Calculations on orthorhombic yttrium selenide fluoride in Pmmn, orthorhombic with HSE06+D3 yield a calculated VBM–CBM gap of 2.88 eV.
When Tl3AsS4 (Pnma) is measured, the volume is 27.39 Å³/atom (diffraction). Calculations on fangite (Tl$_{3}$AsS$_{4}$) with r²SCAN+rVV10 yield a V/N of 27.2 Å^3/atom.
Calculations on monoclinic Ca3 Cd1 F10 Sr1 in Cm, monoclinic with r²SCAN+rVV10 yield an E$_{f}$ of -3.92 eV atom⁻¹.
Calculations on rhombohedral Ga1 O2 Sc1 in R3m, rhombohedral with HSE06+D3 yield a magnetic moment of 0.00 μB/atom.
With RPBE, we obtain for the (001) facet of tetragonal Cu1 Fe1 Sb1 in P4/nmm, tetragonal a ΔE_H (RPBE) of 0.73 eV, a RPBE adsorption energy of CO of -0.33 eV and a difference in adsorption energy (H minus CO) calculated with the RPBE functional of 1.06 eV.
Calculations on ErCo4B4 in P42/nmc with DFT (r2SCAN) (remark: 4f moments left out; the magnetic order is undecided) yield a magnetic moment of 0.00 μB/atom.
With VASP (PBEsol, Makov-Payne), we obtain for the Ge center in Al$_{35}$Ga$_{13}$N$_{48}$ at −2% lattice strain a depth of the transition level between the +1 and −1 charge states of -0.00190 eV, an effective correlation energy U of 0.103 eV and an optical ionization energy of 1.67 eV.
Calculations on the (110) facet of orthorhombic Au1 Ba1 in Pnma, orthorhombic with DFT (PBE) yield a specific surface energy of 0.45 J/m2.
Calculations on NaAl(CO3)(OH)2 in Imma with r²SCAN+U, scaled to measurement yield a Mn⁴⁺ ²E emission energy (r2SCAN+U) of 1.90 eV.
Calculations on trigonal C1 Hf4 Hg2 N2 in P$\bar{3}$m1, trigonal with r²SCAN+rVV10 yield a V/N of 14.9 Å^3/atom.
With DFT (r2SCAN), we obtain for a neutral Ti vacancy in TiPt3 in Pmmn a vacancy-induced change in total magnetic moment of 0.00 Bohr magnetons.
Calculations on GaInSb2 with HSE with spin-orbit coupling, exact exchange interpolated by composition yield a height of the lowest X or L valley of 0.324 eV.
Calculations on orthorhombic Al20 Ca1 Mg2 in Cmcm, orthorhombic with DFT (r2SCAN) yield a calculated density of 2.55 g/cm^3, an E$_{hull}$ (compound itself excluded from the hull) of 58 meV per atom, a cohesive energy (E$_{coh}$) of 3.35 eV atom⁻¹ and a total density of states (TDOS) at E$_{F}$ of 0.38 per eV per atom.
Calculations on the (101) facet of orthorhombic As6 Co4 K3 W2 in Immm, orthorhombic with DFT (r2SCAN) yield a specific surface energy of 0.56 J/m2.
Calculations on orthorhombic Be2 O7 Si2 Sr1 in Pmn2$_{1}$, orthorhombic with DFT (r2SCAN) yield an E$_{f}$ of -3.13 eV atom⁻¹.
Calculations on orthorhombic Cs1 F3 Li2 in Cmc2$_{1}$, orthorhombic with DD-r²SCANH with spin-orbit coupling yield a calculated VBM–CBM gap of 12.39 eV.
With HSE06+D3, we obtain for triclinic Cl2 S2 Zr1 in P$\bar{1}$, triclinic a V/N of 22.7 Å^3/atom.
Calculations on monoclinic O2 Sb1 Tl1 in C2/m, monoclinic with hybrid DFT (HSE06) yield a calculated VBM–CBM gap of 2.67 eV.
With VASP (PBEsol with hybrid band edges), we obtain for 10^20 cm⁻³ Ga-doped Ge–50 at.% Si grown at a temperature of 700 °C a log10 of the hole concentration in cm⁻³ of 20.00, a decimal logarithm of the compensation charge density in cm⁻³ of 14.79, a log10 concentration at the solubility limit (at./cm³) of 19.88 and a supersaturation (μ − μ$_{sat}$) of 0.0525 eV.
With optB86b-vdW, we obtain for rhombohedral C1 I2 Sc2 in R$\bar{3}$m, rhombohedral an E$_{f}$ of -1.00 eV atom⁻¹.
Calculations on the (0001) surface of SrCd2Br6 in P-31m (against: CdTe) with band alignment in DD-RSH-CAM (as a correction to r²SCAN+rVV10) yield an electron injection barrier from CdTe (DD-RSH-CAM) of 0.68 eV, a hole injection barrier from CdTe (DD-RSH-CAM) of 3.05 eV and a min(Φ$_{e}$, Φ$_{h}$) for injection from CdTe (DD-RSH-CAM) of 0.68 eV.
Calculations on Ac3SbS3 in R3c with hybrid DFT (HSE06) yield a calculated lowest direct bandgap of 1.28 eV.
Calculations on WS2: monolayer WS2 with 1 S and 3 H added, structure da696d with our DFT code (PBEsol) yield an energy change from the start of -2.53 eV.
With DFT (r2SCAN), we obtain for triclinic Al4 B2 Be1 O10 in P$\bar{1}$, triclinic an E$_{f}$ of -3.00 eV atom⁻¹.